With r²SCAN, we obtain for the (11-20) surface of CaMn$_{2}$PAs in No. 156 (7.5 Å slab) a magnetic moment per atom of 1.2 μB/atom. With PBE, we obtain for CoNi$_{2}$Si$_{6}$ in No. 71 a unit cell dimension a of 3.822 angstrom, a unit-cell parameter b of 5.382 angstrom, a unit cell dimension c of 11.47 angstrom, a density ρ of 4.855 g/cm3, a mean nearest-neighbour distance of 2.325 angstrom and a min. internuclear distance of 2.317 angstrom. With PBEsol, we obtain for ordered Al$_{0.5}$In$_{0.5}$P$_{0.75}$As$_{0.25}$ in No. 38 a mean interatomic distance between aluminum and its 4 nearest neighbouring atoms of 2.409 angstrom. With PBE, we obtain for the (010) surface of SnGe$_{2}$SeTe$_{2}$ in No. 8 (8.5 Å slab) an ionization energy of 4.7 eV. Calculations on the (11-20) surface of ordered Ga$_{0.25}$Al$_{0.75}$Sb in No. 160 (4.4 Å slab) with PBE yield a mean nearest-neighbour distance of 2.644 angstrom, a slab thickness between the outermost nuclei of 2.790 angstrom and a min. internuclear distance of 2.642 angstrom. Calculations on Ti at the Sc position (TiSc) (site 1 of 3) in YSc$_{2}$N$_{3}$ in No. 12 (site fraction 1/8) with PBEsol (remark: doubtful: it includes the strain energy of another functional's geometry) yield a substitution energy E$_{sub}$ of 0.3 eV. Calculations on the (100) surface of AgCu$_{2}$Sn in No. 31 (4.4 Å slab) with PBEsol yield a mean nearest-neighbour distance of 2.617 angstrom, a slab thickness between the outermost nuclei of 2.660 angstrom and a min. internuclear distance of 2.533 angstrom. With r2SCAN+D3(BJ)-ATM, we obtain for the (11-20) surface of ordered Ge$_{0.5}$SiSn$_{0.5}$C in No. 156 (3.5 Å slab) an ionization energy of 4.9 eV. With LDA, we obtain for a neutral H interstitial ($\mathrm{H_{i}}$) in eskolaite (chromia) (40-atom simulation cell) a total spin moment m$_{s}$ of the cell of 1 μ_B and a maximum site-projected spin moment of 3.142 μ_B. With RPBE, we obtain for Mg at the La position (MgLa) in AuLaO$_{2}$ in No. 194 (site fraction 1/8) (remark: doubtful: a missing or small moment may come from starting with too little spin, or none) a total spin moment m$_{s}$ of the cell of 0.000 μ_B and a maximum site-projected spin moment of 0.000 μ_B. With SevenNet-l3i5 (machine-learned potential), we obtain for neutral Ge on the Si site (GeSi) (site 1 of 2) in ordered Ge$_{0.25}$Si$_{0.75}$O$_{2}$ in No. 65 (relative to the pure elements, supercell of 24 atoms) an E$_{form}$ of 3.3 eV. With MACE-MPA-0+D3(BJ) (machine-learned potential), we obtain for ordered Hg$_{0.5}$Mg$_{0.5}$Se$_{0.5}$Te$_{0.5}$ in No. 160 an atomic volume of 31 Å³/atom. With LDA (VWN), we obtain for ilmenite lithium niobate a theoretical energy band gap of 3.9 eV. When LiNbO3 (R3c) is measured, the optical gap is 3.81 eV (optical absorption). With PBEsol, we obtain for the (0001) surface of RbSn$_{3}$ in No. 194 (5.4 Å slab) a CBM depth below vacuum of 3.0 eV. With PBE0@PBE, we obtain for a nanosheet of CdBiO$_{2}$Cl in No. 11 (2L) an ionization energy of 8.3 eV. With SevenNet-l3i5 (machine-learned potential), we obtain for a neutral C vacancy in ZrHfCN in P4/mmm (32-atom cell, from the pure elements) an E$_{form}$ of 1.4 eV. With MACE-MPA-0 (machine-learned potential), we obtain for Ti$_{4}$TaNbMoAl$_{9}$ in No. 47 a K$_{0}$ of 150 GPa. Calculations on the (110) surface of CsCl-type YAu (7.6 Å slab) with revPBE yield an E$_{vac}$ − E$_{F}$ of 3.1 eV. Calculations on the (100) surface of ordered W$_{0.5}$Mo$_{0.5}$ in No. 12 (13.3 Å slab) with PBEsol yield an E$_{vac}$ − E$_{F}$ of 4.7 eV. With optB86b-vdW, we obtain for the (110) surface of fluorite-type platinum dialuminide (12.5 Å slab) an E$_{vac}$ − E$_{F}$ of 4.7 eV. Calculations on the (110) surface of YInN$_{2}$ in No. 123 (4.8 Å slab) with PBEsol yield a mean nearest-neighbour distance of 2.270 angstrom, a slab thickness between the outermost nuclei of 2.444 angstrom and a min. internuclear distance of 2.253 angstrom. Calculations on the (001) surface of Ta2CrSi6 in C222 (19.4 Å film) with PBEsol (remark: doubtful) yield a surface energy γ of 2.4 J/m2. Calculations on Co at the Ni position (CoNi) (site 2 of 3) in PtNi$_{3}$Si$_{4}$ in No. 99 (Co doping level: 8.33%) with PBE yield a density of electronic states g(E) within roughly 0.4 eV on either side of the Fermi level of 0.254 states/eV per atom. With PET-OMAD-S (machine-learned potential), we obtain for Zr$_{4}$CN$_{3}$ in No. 221 a formation energy from the elements of -1.8 eV/atom. Calculations on CoAgCu$_{2}$ in No. 187 with PBEsol yield an atomic volume of 13 Å³/atom. Calculations on the (100) surface of CoPdSi$_{2}$ in No. 4 (4.6 Å slab) with r²SCAN yield a density of electronic states g(E) within roughly 0.2 eV on either side of the Fermi level of 0.521 states/eV per atom. Calculations on the (111) surface of cobalt in No. 227 (13.2 Å slab) with PBEsol yield a magnetic moment per atom of 1.7 μB/atom. With SCAN, we obtain for the (100) surface of gallium(III) sulfide in No. 44 (9.1 Å slab) a theoretical energy band gap of 2.3 eV. When bulk Ga2S3 (α, monoclinic, Cc) is measured, the optical gap is 3.44 eV. Calculations on the (11-20) surface of WC-type niobium nitride (4.4 Å slab) with PBE yield a density of electronic states g(E) within roughly 0.2 eV on either side of the Fermi level of 0.857 states/eV per atom. Calculations on the (110) surface of ordered Ta$_{0.5}$Nb$_{0.5}$P in No. 25 (5.9 Å slab) with PBEsol yield a theoretical energy band gap of 0.0 eV. Calculations on HfS2 in P63/mmc with LDA (VWN) yield a theoretical energy band gap of 0.0 eV. In experiments on HfS2 (P-3m1), the band gap is 1.7 eV. Calculations on Fe$_{3}$NiAu$_{4}$ in No. 10 with PET-OMat-S (machine-learned potential) yield a K$_{0}$ of 140 GPa.